{"compound": "MgCdZn₂S₄", "space_group": "No. 121", "method": "PET-OMAD-S (machine-learned potential)", "isotropic shear modulus μ (Hill approximation) [GPa]": 23.66, "E_VRH [GPa]": 63.43, "c11 [GPa]": 83.24, "c12 [GPa]": 56.34, "c13 [GPa]": 56.85, "c33 [GPa]": 89.23}
{"compound": "RhCo₆Al", "space_group": "No. 187", "method": "vdW-DF2", "volume per atom [Å^3/atom]": 12.3}
{"compound": "Zn2PN3", "space_group": "Cmc21", "system": "-2.4% uniaxial strain along [100]", "method": "r2SCAN meta-GGA", "electron effective mass m* [mₑ]": 0.34}
{"compound": "C7Si5", "space_group": "Pm", "method": "r2SCAN meta-GGA", "density [g/cm3]": 3.313, "nearest-neighbor distance averaged over all atoms [Å]": 1.729, "a-axis length [Å]": 4.157, "lattice constant b [Å]": 2.684, "c-axis length [Å]": 10.08, "lattice angle β of the conventional cell [°]": 90.67}
{"compound": "CuNiSbS₃", "space_group": "No. 19", "system": "+1% (001) biaxial strain, out-of-plane dimension fixed", "method": "GGA-PBEsol", "calculated energy gap [eV]": 0.25}
{"compound": "Si₃C₄", "space_group": "No. 12", "method": "HLE17", "calculated energy gap [eV]": 1.65}
{"compound": "NpRh₂Si₂", "space_group": "No. 139", "method": "r2SCAN meta-GGA", "volume per atom [Å^3/atom]": 16.7}
{"compound": "KLaBr₄", "space_group": "No. 123", "method": "BEEF-vdW", "volume per atom [Å^3/atom]": 35.9}
{"compound": "PbCd₃S₃Se", "space_group": "No. 160", "system": "P = 2 GPa", "method": "HSE06 hybrid DFT", "volume per atom [Å^3/atom]": 27.6}
{"compound": "ScPtCuAl", "space_group": "No. 216", "method": "HSE06 hybrid DFT", "calculated energy gap [eV]": 0.00}
{"compound": "AgBC₄PN₃", "space_group": "No. 160", "method": "vdW-DF3-opt1", "calculated minimum direct energy gap [eV]": 3.967}
{"compound": "Mn₂IrRh₂PtAl₂", "space_group": "No. 115", "method": "HSEsol", "volume per atom [Å^3/atom]": 13.6}
{"compound": "SbBSe", "space_group": "No. 166", "system": "biaxially strained by +3% in the (0001) plane", "method": "r2SCAN+rVV10", "a-axis length [Å]": 3.583, "c-axis length [Å]": 32.31, "density [g/cm3]": 5.867, "nearest-neighbor distance averaged over all atoms [Å]": 2.508, "shortest bond length from Se to its first coordination sphere [Å]": 2.725, "d_max from Se to its first coordination shell [Å]": 2.725}
{"compound": "GeSb2Te4", "system": "sheet, +2% uniaxial strain along a shortest lattice vector", "method": "DFT-LDA", "remark": "doubtful", "ionisation energy [eV]": 5.28}
{"compound": "BaCuZn₂", "space_group": "No. 160", "method": "vdW-DF-C09", "volume per atom [Å^3/atom]": 22.4}
{"compound": "Fr5BrClI3", "space_group": "P1", "system": "P1 order with 40% unlike pairs", "method": "r2SCAN meta-GGA", "E_form [eV atom⁻¹]": -1.92}
{"compound": "CS₂", "space_group": "No. 136", "method": "DFT-LDA", "remark": "doubtful", "electron effective mass m* [mₑ]": 0.97}
{"compound": "B8 MgTe", "method": "GLLB-SC", "orientationally averaged effective hole mass (harmonic average) [mₑ]": 0.367}
{"compound": "Cu₃Fe₂Co", "space_group": "No. 6", "system": "P = 6 GPa", "method": "GGA-PBEsol", "magnetic moment per atom [Bohr magnetons per atom]": 1.05}
{"compound": "GeAs₄S₇", "space_group": "No. 164", "system": "cell parameters taken from GeSb₄S₇", "method": "r2SCAN+rVV10", "calculated energy gap [eV]": 0.16}
{"compound": "WRh₂Al", "space_group": "No. 123", "method": "DFT-LDA", "c13 [GPa]": 201.6, "c33 [GPa]": 397.1, "c44 [GPa]": 184.1, "Poisson's ratio from the Hill-averaged bulk and shear moduli": 0.266, "aggregate compressional wave velocity V_P [km/s]": 6.141, "polycrystalline transverse sound velocity [km/s]": 3.467}
{"compound": "Ta₂O₅", "space_group": "No. 12", "system": "biaxially strained by -0.75% in the (010) plane", "method": "GGA-PBEsol", "volume per atom [Å^3/atom]": 17.8, "experiment": "unstrained Ta2O5 (Pmmm): volume 12.73 Å³/atom (diffraction)"}
{"compound": "C₄H₅NO₄S", "space_group": "No. 2", "system": "biaxially strained by +1% in the (100) plane", "method": "GW (G₀W₀@r2SCAN)", "calculated minimum direct energy gap [eV]": 6.673}
{"compound": "Y₂SiSe", "space_group": "No. 166", "method": "r2SCAN meta-GGA", "density [g/cm3]": 4.747, "nearest-neighbor distance averaged over all atoms [Å]": 2.892, "a-axis length [Å]": 4.111, "c-axis length [Å]": 20.43, "average distance from the Y site to its 6 nearest neighbors [Å]": 2.922}